DFT results

Q: What does r²SCAN give for Ni5Al4Sn2 [P-3m1]?
A: The cell volume per atom is 13.8 Å³/atom.

Task: estimate the r²SCAN result for Zr₄N₅ [I4/m, tetragonal].
Answer: theoretical density 6.15 g/cm^3, formation energy ΔE_cp relative to the most competing phases 56 meV per atom, cohesive energy per atom 6.97 eV atom⁻¹ and Fermi-level density of states 0.19 per eV per atom

Q: What does r²SCAN give for a (101̄0) slab of CaPtCu₄ [P6̄m2, hexagonal]?
A: The surface energy is 1.30 J/m2.

Q: What does the study of doping limits (r2SCAN, against HSE06's band edges) give for KMgP [P4/nmm, tetragonal]?
A: The p-type pinning energy relative to the VBM is -0.26 eV and the n-type Fermi-level pinning position below the conduction band edge is 0.04 eV.

Task: estimate the r²SCAN result for BaCu₄AsS₂ [P4/mmm, tetragonal].
Answer: formation enthalpy -0.67 eV atom⁻¹

Q: What does r²SCAN give for the (001) surface of MnGeN2 [Pna21] (remark: may be polar)?
A: The surface energy is 1.72 J/m2.

Task: estimate the a hybrid's calculation of manganese's light (HSE06 ΔSCF on r2SCAN+U's structure, scaled to measurement) result for Ag2MgI4 [I-4] (ion: Mn2+).
Answer: emission energy E_em of Mn²⁺ 2.23 eV

Q: What does r2SCAN+rVV10 give for PaOF3 [R-3c]?
A: The magnetization M is 0.00 μB per atom.

Q: What does a search for hops corrected in HSE06 (with a learned potential, which alone relaxed some or all structures) give for Mg₂SnSiN₄ [I4̄2m, tetragonal] (remark: here with no correction for the supercell's size)?
A: The HSE06 migration barrier of interstitial Cu along the lowest-energy path is 1.57 eV.

Q: What does r²SCAN give for a (0001) slab of Ti₂O₂N [R3̄m, rhombohedral]?
A: The surface energy is 0.04 J/m2.

Task: estimate the r2SCAN+rVV10 result for Sr₄ZnPbN₂ [Cmmm, orthorhombic] (elements: metals).
Answer: formation energy of the most stable exchange antisite pair 1.40 eV

Task: estimate the a learned potential, on a structure that the potential relaxed and DFT didn't result for NaZn₅Ta₅SO₂₁ [P1, triclinic].
Answer: MLIP-relaxed volume (no DFT relaxation) 12.72 Å³/atom, E_f (MLIP energy and geometry, not DFT-relaxed) -2.426 eV atom⁻¹ and MLIP energy above competing phases (MLIP-relaxed structure, no DFT relaxation) 103 meV per atom

Task: estimate the r²SCAN result for Ca₄CdO₅ [C2/m, monoclinic].
Answer: rigidity modulus 74 GPa and Young's modulus of elasticity 184 GPa

Task: estimate the r²SCAN result for CeHf₂N₄ [Cmcm, orthorhombic].
Answer: cell volume per atom 12.9 Å³/atom

Task: estimate the r²SCAN result for a (202̄1) slab of La₃Ni₂RhZn₃ [P6̄2m, hexagonal] (nonmagnetic calculation).
Answer: surface energy 1.02 J/m2

Q: What does HSE06 give for In₃₁TcO₃₂ [P4mm, tetragonal]?
A: The calculated VBM–CBM gap is 0.43 eV.

Q: What does r2SCAN+rVV10 give for InGa₃Sb₁₇ [P3m1, trigonal]?
A: The theoretical density is 6.35 g/cm^3, the formation energy ΔE_cp relative to the most competing phases is 60 meV per atom, the cohesive energy per atom is 2.84 eV atom⁻¹ and the Fermi-level density of states is 0.34 per eV per atom.

Q: What does the study of a defect (r2SCAN+rVV10, against HSE06's band edges) give for interstitial F in Sn3O4F4 [C2/c]?
A: The defect formation energy (DFE) with E_F at the center of the band gap, under defect-favoring growth conditions is 2.79 eV and the midgap interstitial formation energy E_form relative to the elemental phase is 0.36 eV.

Task: estimate the the study of a defect in DD-RSH-CAM (with r2SCAN+rVV10's lattice and size correction) result for H in an interstitial position (Hᵢ) in GaOF [Pnma, orthorhombic].
Answer: E_C − E_D of interstitial hydrogen (DD-RSH-CAM) 1.18 eV, DD-RSH-CAM acceptor ionisation energy of the defect, measured from the valence band edge 6.47 eV, DD-RSH-CAM energy separation between the deepest defect level and the nearer of the VBM and CBM 1.18 eV and DD-RSH-CAM formation energy of H_i⁺ at the VBM referenced to H₂ gas -4.29 eV

Task: estimate the RPBE result for a (001) slab of Co₆GeSi [Pmmn, orthorhombic] (slab: large).
Answer: ΔE_O (RPBE) 0.27 eV

Task: estimate the r²SCAN result for CoV₃N₄ [P6₃/mmc, hexagonal].
Answer: formation enthalpy -0.98 eV atom⁻¹

Task: estimate the r2SCAN+U result for Cu₂ZnO₄ [I4₁/amd, tetragonal].
Answer: magnetization M 0.00 μB per atom

Q: What does r²SCAN give for LaBiAl₂O₆ [R3, rhombohedral]?
A: The incompressibility is 175 GPa.

Q: What does r2SCAN+rVV10 give for rubidium cadmium bromide [Pnma, orthorhombic]?
A: The rigidity modulus is 11 GPa and the Young's modulus of elasticity is 28 GPa.

Task: estimate the r2SCAN+rVV10 result for Pt₂B [Cmcm, orthorhombic].
Answer: cell volume per atom 12.6 Å³/atom

Task: estimate the r²SCAN result for Ca2Co20CuB6 [Fm-3m].
Answer: incompressibility 189 GPa

Q: What does r²SCAN give for TbFe₄P₁₂ [Im3̄, cubic]?
A: The formation enthalpy is -0.54 eV atom⁻¹.

Q: What does r²SCAN give for Fe₃Co [P4/mmm, tetragonal]?
A: The maximum local moment m_max is 2.87 μ_B, the net magnetization is 2.48 T, the Fermi-level spin polarization magnitude is 18 % and the FM stabilisation energy against the most favourable competing order is 220 meV per magnetic atom.
Experimentally, Fe3Co (phase not stated) has a saturation magnetisation of 2.504 T (298 K).

Q: What does r2SCAN+rVV10 give for Al₄Sb₂Te₂Se [Cc, monoclinic]?
A: The calculated VBM–CBM gap is 1.94 eV.

Task: estimate the r²SCAN result for Na₂MnPt₃ [R3̄m, rhombohedral].
Answer: cell volume per atom 17.7 Å³/atom

Task: estimate the r²SCAN result for Sc2Ti3N6 [C2/m].
Answer: magnetization M 0.00 μB per atom

Q: What does r²SCAN give for a (001) slab of Cu₅Au₄Si [Cmmm, orthorhombic]?
A: The surface energy is 1.25 J/m2.